Simulation summary

* rhombohedral LaAlO3 [R-3c]: r²SCAN50+SOC theoretical VBM–CBM gap 8.58 eV [observed: band gap 5.5 eV (rhombohedral perovskite, single crystal, 300 K, VUV optical absorption)]
* ferroelectric orthorhombic hafnia: HSE06 theoretical VBM–CBM gap 6.05 eV [observed: HfO2 (phase not stated): band gap 5.5 eV]
* In2BP3 [I-4m2], +3% uniaxial strain along [001]: HSE06 theoretical VBM–CBM gap 1.07 eV
* indium monotelluride [No. 164]: HSEsol theoretical VBM–CBM gap 0.67 eV [observed: InTe (tetragonal TlSe-type, I4/mcm): band gap 0.4 eV (77 K, scanning tunnelling spectroscopy)]
* Ba<sub>4</sub>C<sub>2</sub>CuLiO<sub>10</sub> [No. 121]: HSE06 theoretical VBM–CBM gap 2.75 eV
* AgH<sub>6</sub>IrPb [No. 156]: HSE06 theoretical VBM–CBM gap 2.47 eV
* Al<sub>4</sub>CuRh<sub>5</sub> [No. 123]: HSE06 theoretical VBM–CBM gap 0.00 eV
* Mo<sub>2</sub>RhTi<sub>2</sub> [No. 139]: rSCAN theoretical VBM–CBM gap 0.00 eV